Computed values

At the DFT-PBEsol level, BaZnAsI in #25 shows a formation energy of -0.76 eV/atom.

In experiments on GaAs (F-43m), the shear modulus is 46.6 GPa, the Young's modulus is 117 GPa, the C11 is 118 GPa (cubic, single crystal, 298 K), the C12 is 53.8 GPa (zincblende, 300 K, recommended value) and the C44 is 59.4 GPa (zinc blende, 300 K). According to DFT-PBEsol, ZB GaAs has a shear modulus (Hill average) of 43.06 GPa, a Young's modulus (Hill average) of 107.0 GPa, an elastic constant C11 of 109.5 GPa, an elastic constant C12 of 49.31 GPa and an elastic constant C44 of 54.77 GPa.

At the DFT-r2SCAN level, hexagonal LaCl3 in #176 (at a pressure of 2 GPa) shows a change in volume of -4.870 %.

According to DFT-PBE, TaTe4 in P4/mcc has a lowest optical phonon at the zone centre (negative if imaginary) of 62.05 cm⁻¹.

At the revPBE level, 3R-CuInO2 shows a calculated smallest direct gap of 0.796 eV.

At the GW (G0W0 from PBE) level, YScSi2O7 in #5 (+1.6% biaxial strain parallel to (100), zero out-of-plane strain) shows a calculated band gap of 7.50 eV.

According to DFT-PBE, Rh3AgB4 in #25 (+0.5% axial strain in the [001] direction) has a longest distance from Ag to its first shell of neighbours of 2.392 Å.

According to MACE-MPA-0+D3(BJ) (machine-learned potential), Ga4Te2SeS in #156 has a lowest optical phonon at the zone centre (negative if imaginary) of 22.74 cm⁻¹.

At the rev-vdW-DF2 level, LiFeAsO4 in #62 (cell parameters taken from LiFePO4) shows a net magnetic moment of 0.57 μB/atom.

According to DFT-PBEsol, VPtNi2Si4 in #6 has a density of states within about 0.2 eV of the Fermi level of 0.546 states/eV per atom, a spin polarisation near the Fermi level of -2.23 % and a largest spin moment on one atom of 0.510 μB.

According to DFT-PBE, Ta6Ni16Si7 in Fm-3m has a formation energy of -0.60 eV/atom.

According to DFT (LDA), a freestanding sheet of SnS has a calculated band gap of 1.38 eV.

At the rVV10 level, SnCd3Se2Te2 in Pm shows a lowest optical phonon at the zone centre (negative if imaginary) of 14.49 cm⁻¹.

According to LAK, MnFe2Pt3Ni6 in #25 has a net magnetic moment of 1.35 μB/atom.

According to PET-OMat-S (machine-learned potential), Cu6GaBi in #25 has a lowest optical phonon at the zone centre (negative if imaginary) of 53.30 cm⁻¹.

At the B3LYP level, SiS2 in #14 shows a calculated smallest direct gap of 4.635 eV.

At the GLLB-SC level, MgCd2HgSe4 in #25 (-3% axial strain in the [010] direction) shows a mean electron effective mass of 0.11 m_e.

Experiment gives unstrained BeS (F-43m) a band gap of 5.5 eV. According to GW (G0W0 from PBE), zinc-blende BeS in F-43m (+1.5% uniaxial strain along [001], other dimensions held) has a calculated band gap of 4.55 eV.

At the DFT-PBE level, Cr2Nb4Ge5 in #72 shows a volume of 15.7 Å³/atom.

According to DFT-PBE, TaVNi in Amm2 has a lattice constant a of 8.063 Å, a lattice constant b of 4.902 Å and a lattice constant c of 8.494 Å.

At the DFT-PBEsol level, CoPdNi2 in Pmm2 (+2.4% biaxial strain in the (010) plane, other dimensions held) shows a mean distance to the nearest neighbour of 2.507 Å, a shortest distance from Ni to its first shell of neighbours of 2.484 Å and a longest distance from Ni to its first shell of neighbours of 2.741 Å.

At the DFT-PBE level, MoWSe6 in #99 shows a density of 4.159 g/cm³, a mean distance to the nearest neighbour of 2.353 Å, a lattice constant a of 6.687 Å and a mean distance from the Se site to its first shell of neighbours of 2.414 Å.

According to DFT-PBE, Zr3TiNb2N6 in Pm (+1% uniaxial strain along [100]) has a longest distance from N to its first shell of neighbours of 2.391 Å and a mean transverse strain of -0.273 %.

According to DFT-r2SCAN, Cd2SbVAs4 in Pmm2 (remark: without LO-TO splitting) has a highest zone-center phonon frequency of 335 cm-1.